PBEsol+D3 run on CaMgBiCl (space group R-3m) (remark: without LO-TO splitting) finished: highest Γ-point phonon frequency = 258 cm-1
r2SCAN+D3(BJ) run on In2Sb2S3Se3 (space group R3m), (0001) in-plane biaxial strain of +1% finished: volume per atom = 25.1 Å3/atom
DFT-PBEsol run on SnPbGe2Si8 (space group P1) finished: volume per atom = 22.8 Å3/atom
DFT-r2SCAN run on Nb4N2SnS (space group P-6m2) finished: ρ = 7.738 g/cm³, mean nearest-neighbour distance = 2.335 Å, unit-cell parameter a = 3.344 Å, lattice parameter c = 12.20 Å, average nearest-neighbor distance at the 6-coordinate N site = 2.183 Å
AM05 run on VAgGa (space group P4/nmm) (remark: doubtful: it includes the strain energy of another functional's geometry) finished: heat of formation = -0.14 eV atom⁻¹
DFT-PBEsol run on Ni9InSb2 (space group P-3m1) finished: electronic density of states near the Fermi level (within about 0.4 eV) = 0.665 states/eV per atom
DFT-PBEsol run on rock salt TaC, [110] axis strained uniaxially by +3% finished: electronic density of states near the Fermi level (within about 0.2 eV) = 0.315 states/eV per atom, average v_F = 9.376 10⁵ m/s, intraband plasma frequency ω_p (isotropic average) = 8.195 eV, direction-averaged ρλ = 7.042 10⁻¹⁶ Ω m², σ (uniaxial, tension positive) = 13.69 GPa; vs experimental value: unstrained TaC (Fm-3m): plasma energy = 7.9 eV (fit to optical phase data)
PET-OMAD-S (machine-learned potential) run on TiPtCu2 (space group I4/mmm) finished: C44 = 99.68 GPa, ν (Hill average) = 0.341, polycrystalline longitudinal elastic wave velocity v_l = 4.697 km s⁻¹, v_t (polycrystal) = 2.306 km s⁻¹, elastic-constant Debye temperature T_D = 325.5 K